Calculations on KCu2NbSe4 (Ama2) (-1.6% isotropic strain within the (001) plane) with DFT-PBE (remark: doubtful) yield a hole mass (harmonic mean over directions) of 1.032 m_e.
With DFT-PBEsol, we obtain for CaMg2As2 (P-3m1) an elastic constant C33 of 88.18 GPa, an elastic constant C44 of 42.14 GPa, a Poisson's ratio (Hill average) of 0.212, a longitudinal speed of sound in a polycrystal of 5.492 km/s, a transverse speed of sound in a polycrystal of 3.319 km/s and an elastic Debye temperature of 384.4 K.
With DFT-PBE, we obtain for PbSrTi2O6 (Amm2) (remark: doubtful) a hole mass (harmonic mean over directions) of 1.425 m_e.
Calculations on PtPb2 (P31m) with DFT-PBE (remark: doubtful) yield a density of 12.76 g/cm³.
With DFT-PBEsol, we obtain for hcp Cu (-0.8% isotropic strain within the (0001) plane) a density of states within about 0.2 eV of the Fermi level of 0.322 states/eV per atom, a mean Fermi velocity of 10.05 10⁵ m/s, an energy relative to the unstrained cell of 1.790 meV/atom and a mean in-plane stress, positive in tension of -2.667 GPa.
Calculations on MoSeTe (P-3m1) with rev-vdW-DF2 yield a volume of 23.0 Å³/atom.
With SevenNet-l3i5 (machine-learned potential), we obtain for NbSeF2 (P4/mmm) a shear modulus (Hill average) of 39.90 GPa, a Young's modulus (Hill average) of 105.3 GPa, an elastic constant C11 of 249.3 GPa, an elastic constant C12 of 5.97 GPa, an elastic constant C13 of 15.64 GPa and an elastic constant C33 of 312.0 GPa.
With DFT-PBE, we obtain for Ag5CuSn2 (Pmm2) (-3% biaxial strain in the (010) plane) (remark: doubtful) an energy relative to the unstrained cell of 10.40 meV/atom.
Calculations on La3Ti2N3O4 (I-4m2) (P = 8 GPa) with PBEsol0 yield a calculated band gap of 2.85 eV.
With DFT-PBEsol, we obtain for Sr2SnNbO6 (P4/mmm) an energy of formation of -2.59 eV/atom.
Calculations on Ge3Sn (P-3m1) with PET-MAD-S 1.6 (machine-learned potential) yield an energy of formation of 0.05 eV/atom.
Calculations on a 2D sheet of GeSb2Se4 (under an in-plane biaxial strain of +0.8%) with rev-vdW-DF2 (remark: doubtful) yield a work function of 5.10 eV.
Calculations on Ga3AsSb2 (Imm2) (strained +5.4% in shear between [010] and [001]) with PBE0 yield a calculated band gap of 1.15 eV.
Calculations on CaCd2S3 (Cmmm) (using the SrCd2S3 cell parameters) with DFT-PBEsol yield a density of states within about 0.2 eV of the Fermi level of 0.177 states/eV per atom.
Calculations on Ru2CoPtSi8 (R3m) with MACE-MPA-0 (machine-learned potential) (remark: doubtful: it relaxed to a cell whose proportions differ from the given one's by over 8%; without LO-TO splitting) yield a top optical phonon of 374 cm-1.
Calculations on Bi3SbTe6 (Pm) (+3% isotropic strain within the (001) plane) with HSEsol yield a calculated band gap of 0.32 eV.
Calculations on hexagonal Laves phase HfFe2 (using the TiFe2 cell parameters) with SCAN yield a net moment of 1.10 μB/atom. Measurements on unstrained HfFe2 (Fd-3m) find a net moment of 1.12 μB/atom (at 4.2 K).
With DFT-PBEsol, we obtain for SiGeO4 (Pmn21) an energy of formation of -2.28 eV/atom.
With DFT (LDA), we obtain for Al4P3As (I-42m) (+1% isotropic strain within the (001) plane) (remark: doubtful) a mean electronic relative permittivity of 8.751 and a long-wavelength refractive index (mean over directions) of 2.958.
Calculations on vacancy-ordered double perovskite Cs2TeCl6 (uniaxially strained by -1.6% along [110]) with PET-MAD-S 1.6 (machine-learned potential) yield an energy relative to the unstrained cell of 0.506 meV/atom and a uniaxial stress, positive in tension of -0.312 GPa.
With MACE-MPA-0 (machine-learned potential), we obtain for Pt2IrNiSi4 (Pm) a shear modulus (Hill average) of 78.67 GPa, a Young's modulus (Hill average) of 206.4 GPa, a Poisson's ratio (Hill average) of 0.312, a longitudinal speed of sound in a polycrystal of 5.137 km/s, a transverse speed of sound in a polycrystal of 2.687 km/s and an elastic Debye temperature of 368.2 K.
With r2SCAN+rVV10, we obtain for Mo4SSe7 (Cm) (P = 4 GPa) a calculated band gap of 0.72 eV.
With MACE-MPA-0+D3(BJ) (machine-learned potential), we obtain for Sr2ZrSnO6 (Amm2) a volume of 14.1 Å³/atom.
Calculations on B27 FeB (+1.6% isotropic strain within the (001) plane) with DFT-r2SCAN yield a density of states within about 0.2 eV of the Fermi level of 0.597 states/eV per atom, a spin polarisation near the Fermi level of -39.08 % and a largest spin moment on one atom of 1.993 μB. Experimentally, unstrained FeB (Pnma) has an ordered moment of 1.1 μB (for Fe, 4 K, magnetisation).